Computed values

Crystal & Symmetry & System & measured & Theory & Remark & Result \\
\hline
SrClBr & R$\bar{3}$m, no. 166 & ε$_{biax}$ = +0.5% in the (11$\bar{2}$0) plane & - & GGA-PBEsol & - & static ε$_r$ 8.3 \\
Rh$_9$Ta$_2$Zr & P$\bar{3}$m1, no. 164 & +1% uniaxial deformation along [11$\bar{2}$0] & - & PET-OMat-S (machine-learned potential) & - & lowest zone-center optical phonon frequency (negative if imaginary) 91.73 1/cm \\
SiGe$_3$O$_8$ & P$\bar{4}$, no. 81 & - & - & EV93 & - & calculated bandgap energy 4.64 eV \\
t-selenium & - & +0.75% uniaxial deformation along [1$\bar{1}$00] & unstrained Se (P3121): volume = 27.26 Å³/atom (diffraction) & HSE06+D3 & - & V/N 29.7 Å³/atom \\
TlScS$_2$ & R$\bar{3}$m, no. 166 & - & - & HSE & doubtful: it includes the strain energy of another functional's geometry & E$_f$ -1.52 eV per atom \\
TaAsO & P2$_1$/c, no. 14 & - & - & TM & - & V/N 15.3 Å³/atom \\
La$_2$Se$_2$S & R$\bar{3}$m, no. 166 & - & - & DSH & - & calculated bandgap energy 3.19 eV \\
K6H4IBr & C2/m & - & - & GGA-PBEsol & - & Debye characteristic temperature from elastic data 209.8 K \\
Na2Li2CaP2 & R-3m & - & - & HSE & without LO-TO splitting & highest Γ-point phonon frequency 410 1/cm \\
Sr$_2$AsPS$_6$ & R3, no. 146 & - & - & HSE06+D3(BJ) & without LO-TO splitting & highest Γ-point phonon frequency 610 1/cm \\
Ru$_3$Nb$_2$La & P4/mmm, no. 123 & ε$_{biax}$ = +0.8% in the (100) plane & - & HSE & - & calculated bandgap energy 0.00 eV \\
Al3InSe4 & Pm-3m & +1.6% uniaxial strain along [110], other dimensions held & - & PET-MAD-S 1.6 (machine-learned potential) & - & strain energy 1.552 meV atom⁻¹; uniaxial stress (tension positive) 1.503 GPa \\